Computed values

orthorhombic KSCN / r2SCAN+rVV10 / bulk modulus B: 22 GPa
Co2TiZr in #225 / r2SCAN / bulk modulus B: 143 GPa
schafarzikite (FeSb2O4) / r2SCAN+U / theoretical minimum direct band gap: 1.60 eV
PbTi2Si2O(PO4)6 in R-3, (2-1-16) surface / HSE06, as a correction to r2SCAN+U+rVV10 (remark: a learned potential puts a cut that couldn't be used 0.23 J/m² lower) / ionization energy (HSE06): 10.13 eV / depth of the HSE06 conduction band edge below the vacuum level at the most stable surface: 5.83 eV
RbTa8B2Te8 in P4/m / r2SCAN / formation energy per atom: -0.60 eV per atom
Ni2InGa in P63/mmc, (0001) surface / the study of adsorption in BEEF-vdW (on RPBE's structures) / BEEF-vdW error estimate for E_ads(C): 0.38 eV / BEEF-vdW ensemble spread in ΔE_ads(CH3): 0.08 eV / BEEF-vdW error estimate for the adsorption energy of C relative to that of CH3: 0.37 eV
benitoite-type BaSi4O9 / HSE06 / HSE06 minimum same-k energy spacing from the lowest conduction band to the next near the conduction band minimum (up to 5 eV): 1.04 eV
TaFeO4 in #12 / r2SCAN+U / net spin moment: 0.00 μ_B/atom
GaZnMgS3Cl in #7 / HSE06 / formation energy per atom: -1.19 eV per atom
Zn10Pt3O16 in Pmmm / HSE06 / volume: 11.0 Å³ per atom
Ti16Li7N24 in #65 / r2SCAN / bulk modulus B: 215 GPa
Pd5Co in #65 / r2SCAN / theoretical band gap: 0.00 eV
Th3As4 in #166 / HSE06 / theoretical band gap: 0.16 eV [expt.: Th3As4 (I-43d): band gap 0.39 eV (experimental value quoted from Schoenes et al.)]
Zr3Se in #86, (111) surface plane / r2SCAN / work function φ: 3.46 eV
PbSr3O4 in #42 / HSE06 / formation energy per atom: -2.31 eV per atom
SrIn2O4 in Fd-3m / r2SCAN / formation energy per atom: -2.18 eV per atom
Ag4Ba2Se5 in #12 / r2SCAN+rVV10 / density: 6.56 g/cm³ / energy relative to competing phases: -12 meV per atom / cohesive energy per atom: 3.76 eV per atom
K3Bi3SnS8 in R-3m / r2SCAN+rVV10 / formation energy per atom: -0.85 eV per atom
Ni9Zn2Ga4Al3 in P31m / r2SCAN / density: 7.99 g/cm³ / energy relative to competing phases: 17 meV per atom / cohesive energy per atom: 4.16 eV per atom / total density of states (TDOS) at EF: 0.44 per eV per atom
Zr6GeSi in #81, (120) surface plane / r2SCAN / work function φ: 3.63 eV
PbBaTeSe in #99 / r2SCAN+rVV10 / bulk modulus B: 34 GPa
Zr5O4N4 in #216, (100) surface plane / r2SCAN / E_surf: 0.96 J/m²
Ru2Tm2Pr3 in #15, (510) surface plane / r2SCAN / work function φ: 3.11 eV
Ga8Hg14CuAg8GdS32 in #81 / r2SCAN / volume: 23.6 Å³ per atom